Computed values

CuMnO2 [P-1], -2% uniaxial strain along [100]
functional: r2SCAN
average volume per atom: 11.4 Å³ per atom
expt.: unstrained CuMnO2 (C2/m): volume 11.38 Å³/atom (diffraction)

IrTi [#221], at 8 GPa
functional: LDA
average DOS within approximately ±0.2 eV of the Fermi level: 1.693 states/eV per atom

In₂Ba₃As₂P₂ [#8], -0.75% biaxial strain in the (001) plane
functional: HSE06
unit-cell edge length a: 14.80 Å
b-axis length: 4.395 Å
lattice constant c: 10.26 Å
calculated density: 5.139 g/cm^3
average nearest-neighbour interatomic distance: 2.785 Å
shortest Ba–X distance (X in the first shell): 3.149 Å

Co₂CrGe [#123]
functional: r2SCAN
average DOS within approximately ±0.2 eV of the Fermi level: 0.407 states/eV per atom
average electron speed at the Fermi level: 3.032 10⁵ m/s
spin polarization near the Fermi level: 82.13 %
maximum local spin moment: 2.309 Bohr magnetons

Pb₂GeO₄ [#14]
functional: SevenNet-0 (machine-learned potential)
remark: without LO-TO splitting
highest phonon wavenumber at q = 0 (without LO–TO splitting): 675 cm⁻¹

Nb₂LiNaTe₄ [#164]
functional: r2SCAN
elastic Debye temperature θD: 265.9 K

TlLi₂AsS₄ [#121]
functional: r2SCAN
average volume per atom: 22.6 Å³ per atom

MnFe5Ga4 [P4/mmm], +3.38% shear strain between [100] and [001]
functional: HSE06
calculated band gap Eg: 0.00 eV